Simulation summary

CaGeP2O8 (space group C2/m, #12), on the lattice of SrGeP2O8 by HSE06 => mean nearest-neighbour (NN) spacing 1.633 Å, mean Ca-site bond distance (CN = 6) 2.576 Å
BeCdZn4S2TeSe3 (space group P1) by PBEsol => direction-averaged optical dielectric constant 7.222, long-wavelength index of refraction (isotropic average) 2.687
Zn2Be (space group I4/mmm, #139) by PET-OMat-S (machine-learned potential) => bulk modulus B_0 84 GPa
HfPtCu4 (space group F-43m) by PBEsol => electrical resistivity at 300 K 19.6 μΩ-cm
Zr2AlC MAX phase (space group P63/mmc) by BEEF-vdW => average volume per atom 17.4 Å³ per atom
beta-mercury sulfide, -0.5% uniaxial strain along [001] by r2SCAN => volumetric mass density 7.420 g/cm3, mean nearest-neighbour (NN) spacing 2.567 Å, minimum distance from Hg to its nearest neighbors 2.567 Å, longest Hg bond length in the first coordination shell 2.567 Å, average strain perpendicular to the loading direction 0.223 %; vs observed: unstrained HgS (β, F-43m): density 7730 kg/m³ (298 K)
Na3GaP2O8 (space group C2/m) by HSE06 => calculated band gap 6.05 eV
HfO2 (hafnium oxide) (space group P42/nmc, #137), +1.5% biaxial strain in the (110) plane by PET-OMAD-S (machine-learned potential) => average volume per atom 11.1 Å³ per atom; vs observed: unstrained HfO2 (P21/c): volume 11.53 Å³/atom (diffraction)
dhcp Pd (space group P63/mmc) by PBEsol (remark: doubtful) => electronic density of states near the Fermi level (within about 0.2 eV) 2.166 states/eV per atom
CdN6 (space group C2, #5), -2.4% uniaxial strain along [100] by HSE06 => calculated E_g (direct) 3.609 eV
SrNiZnGe2 (space group I4mm) by PBEsol => average volume per atom 18.5 Å³ per atom
In4CuSb (space group C2/m, #12) by PBEsol => minimum optical phonon frequency ω_min at the Γ point (imaginary modes negative) -29.50 cm^-1